Computed values

We ran r²SCAN+U on the lithium cobalt manganese oxide LiCoMnO4 (Imma) (element: Li) and found that its calculated band gap after filling with lithium is 0.81 eV.
When the lanthanum cobalt chromium oxide La2CoCrO6 (R-3) is calculated with r²SCAN+U, the formation energy is -2.9 eV atom⁻¹.
When the cesium tin iodide CsSnI3 (Pnma) is calculated with r²SCAN+rVV10, the cell volume per atom is 48 Å³/atom. Experimentally, CsSnI3 (Pnma) has a volume of 43.59 Å³/atom (300 K, diffraction).
We ran an optimally tuned hybrid (PBE-based) on RbInO2 (R-3m) and found that its short-range HFX fraction αSR (tuned) is 21.6 % and its Wannier function spread (tuning orbital) is 1.36 Å².
When the barium calcium tungsten oxide Ba2CaWO6 (C2/m) is calculated with GGA-PBE, the cell volume per atom is 15 Å³/atom. Experiment gives Ba2CaWO6 (I4/m) a volume of 14.81 Å³/atom (diffraction).
We ran r²SCAN on the potassium titanium tantalum oxide KTiTaO5 (P21/m) and found that its total magnetic moment per atom is 0.0 Bohr magnetons per atom.
We ran r²SCAN on Zn2W3O8 (R3m) and found that its formation energy is -1.9 eV atom⁻¹.
When the cesium potassium lutetium oxide CsK2Lu3O6 (C2/m) is calculated with HSE, the calculated band-gap energy is 5.0 eV.
We ran r²SCAN+rVV10 on PtCOI2 (P-1) and found that its total magnetic moment per atom is 0.0 Bohr magnetons per atom.
When the uranium platinum carbide U2PtC2 (I4/mmm) is calculated with GGA-PBEsol (remark: the magnetic order is undecided), the max. atomic moment is 0.88 μB, the saturation magnetisation μ_0M_s is 0.37 T, the magnitude of the spin polarisation of the Fermi-level density of states is 69 % and the energy of the lowest non-ferromagnetic order relative to the ferromagnetic state is 2 meV per magnetic atom.
We ran r²SCAN on the silver copper fluoride AgCuF4 (P21/c) and found that its volumetric mass density is 5.59 g cm⁻³, its energy relative to competing phases is 5 meV atom⁻¹ and its atomization energy per atom is 3.30 eV atom⁻¹.
We ran an optimally tuned hybrid with spin-orbit coupling on the cesium lithium yttrium fluoride Cs2LiYF6 (Fm-3m) and found that its calculated band-gap energy is 12.3 eV.
When the lutetium cadmium tantalum oxide LuCd2TaO6 (C2/m) is calculated with r²SCANh, the formation energy is -2.6 eV atom⁻¹.
We ran HSE on CaMg2F6 (P-31m) and found that its calculated smallest direct gap is 9.64 eV.
We ran r²SCAN on VPdAs (P4/nmm) and found that its calculated band-gap energy is 0.0 eV.
When K3Mn4O8 (C2/m) is calculated with r²SCAN, the formation energy is -2.0 eV atom⁻¹.
When BaCu2SiS4 (I222) is calculated with HSE, the calculated band-gap energy is 2.1 eV.
We ran GGA-PBE on the lithium gadolinium iron oxide LiGd2FeO6 (P21/c) and found that its volumetric mass density is 7.09 g cm⁻³, its energy relative to competing phases is -31 meV atom⁻¹ and its atomization energy per atom is 5.75 eV atom⁻¹.
We ran r²SCAN on the barium iron nitride Ba3FeN3 (P63/m) and found that its formation energy is -0.7 eV atom⁻¹.
We ran GGA-PBE on Ba3HfS5 (I4/mcm) and found that its volumetric mass density is 4.74 g cm⁻³, its energy relative to competing phases is 59 meV atom⁻¹ and its atomization energy per atom is 4.97 eV atom⁻¹.
We ran GGA-PBE on RbCa2Ta3O10 (P4/mmm) and found that its formation energy is -2.9 eV atom⁻¹.
We ran r²SCAN+rVV10 on hexagonal K3Sb and found that its cell volume per atom is 42 Å³/atom. In the lab, it shows a volume of 42.02 Å³/atom (diffraction).
We ran GGA-PBE on NaCl-type HoAs and found that its formation energy is -1.5 eV atom⁻¹. As measured, HoAs (Fm-3m) has a formation enthalpy of -72 kcal/mol (298 K).
When Bi2O2(SeO3) (Cc) is calculated with r²SCAN+rVV10, the formation energy is -1.2 eV atom⁻¹. Experiment gives Bi2O2(SeO3) (Aem2) a formation enthalpy of -902.5 kJ/mol (298.15 K, determinations scatter widely, none recommended, solution calorimetry).